| Crystal | Symmetry | Case | Functional | Remark | Result | expt. |
|---|---|---|---|---|---|---|
| LaHI2 | P6_3/mmc | - | vdW-DF | - | calculated bandgap 2.79 eV | - |
| IrNiSi | P4/nmm | - | PET-OMat-S (machine-learned potential) | - | B0 219 GPa | - |
| Cd2InSbO6 | R3 | on the lattice of Mg2InSbO6 | SevenNet-0+D3(BJ) (machine-learned potential) | - | elastic tensor component C44 56.78 GPa; polycrystalline Poisson's ratio ν (Hill average) 0.411; vL (polycrystal) 6.190 km s⁻¹; aggregate shear-wave velocity VS 2.411 km s⁻¹; Debye temperature (elastic) 361.6 K | - |
| C7H9NO2S | P1 | at 2 GPa | PBEsol+D3 | - | calculated minimum direct band gap 3.943 eV | - |
| In2SnGeGa2S6 | Amm2 | - | PET-OMat-S (machine-learned potential) | - | formation energy -0.34 eV/atom | - |
| C28H14Cl2N4 | P-1 | - | rVV10 | - | volume 10.6 Å3/atom | volume 11.19 Å³/atom (274 K, diffraction) |
| MoGa2SbO8 | Cmmm | - | GGA-PBEsol | not the ground state | formation energy -1.84 eV/atom | - |
| CuAl2O4 | Fd-3m | - | OFR2 | - | net magnetic moment μ 0.14 Bohr magnetons per atom | - |
| V3Ru2 | P4/mmm | +2% biaxial strain in the (110) plane, other dimensions held | r²SCAN | - | mean density of states in a window of roughly ±0.2 eV centred on EF 1.132 states/eV per atom; direction-averaged in-plane stress σip (positive for tension) 10.45 GPa | - |
| Li4Ba2SrCaP4 | C2/m | +1.5% uniaxial strain along [100] | r²SCAN | - | orientationally averaged effective hole mass (harmonic average) 0.339 m₀ | - |
| GaBN2 | P3m1 | +2% biaxial strain in the (0001) plane | GGA-PBEsol | - | volume 8.8 Å3/atom | - |
| Al2InGaSe2S2 | Cm | Cm order with 67% unlike pairs | PET-OMat-S+D3(BJ) (machine-learned potential) | doubtful: it relaxed to a cell whose proportions differ from the given one's by over 8% | E − E(Cm order, 0% unlike pairs) -6.339 meV per atom | - |
| RhAl5 | P4/mmm | - | PET-OMat-S (machine-learned potential) | - | volume 15.6 Å3/atom | - |
| Ag8In | I4/mmm | - | PET-OMAD-S (machine-learned potential) | - | B0 107 GPa | - |
| AuPd4Sb | R-3m | - | GGA-PBEsol | - | mean density of states in a window of roughly ±0.2 eV centred on EF 0.384 states/eV per atom; elastic tensor component C11 168.2 GPa; elastic tensor component C12 123.8 GPa; elastic tensor component C13 126.7 GPa; elastic tensor component C33 152.2 GPa; elastic tensor component C44 -0.13 GPa | - |
| Ca2HfTiO6 | I4/m | - | GW (G0W0@r²SCAN) | - | calculated bandgap 4.92 eV | - |
| LaPtO4 | P-1 | - | optB88-vdW | doubtful: it includes the strain energy of another functional's geometry | formation energy -1.81 eV/atom | - |
| SrPbW2O8 | I-4 | - | LC-ωPBE | - | calculated bandgap 10.12 eV | - |
| cubic BaPbO3 | Pm-3m | - | MS-B86bl | - | calculated bandgap 0.00 eV | - |
| MnAu4Mg3 | I4/mmm | - | GGA-PBEsol | - | unit-cell edge length a 4.559 Å; unit-cell edge length c 12.90 Å; density 11.34 g/cc; avg. NN distance rNN 2.775 Å; shortest Au–neighbor distance in the first coordination shell 2.767 Å; first-shell Au bond distance (max.) 3.315 Å | - |
| Pb4V3O10 | I4/mmm | - | SevenNet-0 (machine-learned potential) | - | volume 13.3 Å3/atom | - |
| Hf3Co3Cu4 | P3m1 | - | PET-OMat-S (machine-learned potential) | - | G_VRH 24.99 GPa; polycrystalline Young's modulus (Hill) 69.80 GPa; elastic tensor component C11 125.3 GPa; elastic tensor component C12 93.24 GPa; elastic tensor component C13 99.10 GPa; elastic tensor component C33 213.2 GPa | - |
| Ag2Te2S | C2/m | -1.5% uniaxial strain along [010] | PET-OMat-S (machine-learned potential) | - | volume 27.8 Å3/atom | - |
| CaSO3 | P2_1/c | - | HSE | - | calculated bandgap 6.50 eV | - |
| Ga5AlP2As4 | Pmm2 | +1.8% shear strain between [010] and [001] | optB88-vdW | - | calculated bandgap 0.91 eV | - |
| Ta6W | C2/m | - | SevenNet-l3i5 (machine-learned potential) | without LO-TO splitting | highest optical phonon frequency at Γ 157 cm⁻¹ | - |
| AlB4P4Sb | Imm2 | - | GGA-PBEsol | - | calculated bandgap 0.00 eV | - |
| CaFe2Si2 | I4/mmm | -2% uniaxial strain along [001] | PET-OMat-S (machine-learned potential) | - | volume 15.3 Å3/atom | - |
| La5AgS8 | I-4 | +1.6% biaxial strain in the (100) plane | GGA-PBEsol | - | calculated minimum direct band gap 1.695 eV | - |
| Sb3GaS4Te2 | Cm | - | PET-OMAD-S (machine-learned potential) | - | formation energy -0.12 eV/atom | - |
| Ni7Cu3 | C2/m | - | GGA-PBEsol | - | net magnetic moment μ 0.31 Bohr magnetons per atom | Cu0.3Ni0.7 (alloy): saturation moment per atom 0.17 μB (150 K, 23.4 nm thick film, at 4.5 kOe, polarized neutron reflectometry) |
| NbCu3Al | Cmcm | - | GGA-PBEsol | - | lowest optical phonon frequency at Γ (imaginary shown as negative) 65.37 cm⁻¹ | - |